| compound | symmetry | functional | remark | result | observed |
|---|---|---|---|---|---|
| Li2In2GeS6 | Cc | DFT-PBEsol | - | computed minimum vertical gap between the valence and conduction bands 1.91 eV | band gap = 3.45 eV (powder) |
| gadolinium orthoferrite perovskite | - | r²SCAN+D4 | with HSE06's ε∞ | highest zone-center phonon frequency with LO-TO splitting 671 cm-1 | - |
| B$_4$Cr$_3$ | Immm | SCAN | - | cell parameter a 2.903 angstrom; b-axis length 3.076 angstrom; c-axis lattice parameter 12.812 angstrom | a = 2.949, b = 2.992 Å (powder, X-ray diffraction, on the paper's own axes) |
| Hg2SO4 | P2/c | optB86b-vdW | - | formation energy from the elements -0.99 eV per atom | formation enthalpy = -740 kJ/mol (298.15 K, CODATA evaluation of measurements) |